First-principles data

Formula	Symmetry	Case	Functional	Remark	Result	observed
Au7AgCuSn3	Imm2	-	optPBE-vdW	-	calculated band gap 0.00 eV	-
rhombohedral Sc3LuO6	No. 148	-	hybrid DFT (HSE06)	-	energy at which optical absorption first reaches 10 per micrometre 6.315 eV; reflectance at 589 nm 9.913 %; real refractive index (589 nm) 1.919; imaginary refractive index (589 nm) 0.000; real refractive index (193 nm) 2.626; imaginary refractive index (193 nm) 0.234	-
tetragonal ScSmSi	No. 139	-	DFT (PBEsol)	-	atomic volume 23.5 Å^3/atom	volume 23.48 Å³/atom (diffraction)
Mo2CuAl2Ga	I4/mmm	-	PET-OMat-S (machine-learned potential)	-	lowest zone-center optical phonon frequency (negative if imaginary) -37.47 cm⁻¹	-
cubic ZnAg2O4	No. 227	on the lattice of Cu2ZnO4	AM05+U+SOC	doubtful: a missing or small moment may come from starting with too little spin, or none	near-Fermi-level density of states (DOS, window half-width ≈ 0.4 eV) 1.000 states/eV per atom	-
orthorhombic NbTi5	No. 38	-	SevenNet-0 (machine-learned potential)	doubtful	atomic volume 17.3 Å^3/atom	-
tetragonal IrLaMgGe2	No. 119	+3.6% uniaxial strain along [001]	rMGGAC	-	calculated band gap 0.00 eV	-
InBi2	P6/mmm	+0.8% uniaxial strain along [1-100]	SCAN	-	near-Fermi-level density of states (DOS, window half-width ≈ 0.2 eV) 0.493 states/eV per atom	-